Computed values

barium zinc indium oxide Ba3Zn5In2O11 (No. 216), (331) surface by r2SCAN -> specific surface energy 1.22 J m-2
terbium iron silicide Tb2FeSi2 (No. 12) by r²SCAN+rVV10 -> formation energy per atom -0.72 eV per atom
zirconium nitride Zr4N5 (No. 12) by r2SCAN -> surface energy of the most stable facet and termination 1.29 J m-2, Φ (lowest-energy face, lowest-energy termination) 3.17 eV
strontium zinc oxide (No. 62) by DD-RSH-CAM with spin-orbit coupling -> computed E_gap 5.30 eV; vs expt.: SrZnO2 (Pnma): band gap = 3.95 eV (nanostructure, optical absorption edge)
ScRuGa2 intermetallic (No. 11) by r2SCAN -> modulus of rigidity 54 GPa, Young's modulus 141 GPa
SrAg5 (P6/mmm), (0001) surface by r2SCAN -> ΔE_OOH* (r2SCAN) 2.58 eV
IrO2 (Pa-3), (111) surface by BEEF-vdW, on RPBE's structures -> ΔE_ads of S* (DFT, BEEF-vdW) -0.18 eV, BEEF-vdW adsorption energy difference (H minus S) -0.70 eV
Cu2In2STe3 (No. 5) by HSE06+D3 -> V/N 26.6 Å³/atom
lanthanum magnesium manganese oxide La2MgMnO6 (No. 148) by HSE06 -> computed lowest direct bandgap 4.22 eV, computed electronic band gap Eg with SOC included 4.07 eV
V2TcOs (Fm-3m) by r2SCAN -> V/N 13.6 Å³/atom
NiAs-type barium monoxide by r²SCAN+rVV10 -> V/N 20.2 Å³/atom
MgGa2SiAs4 (I-42m), (102) surface by r2SCAN -> r2SCAN molecular adsorption energy of NH3 -1.44 eV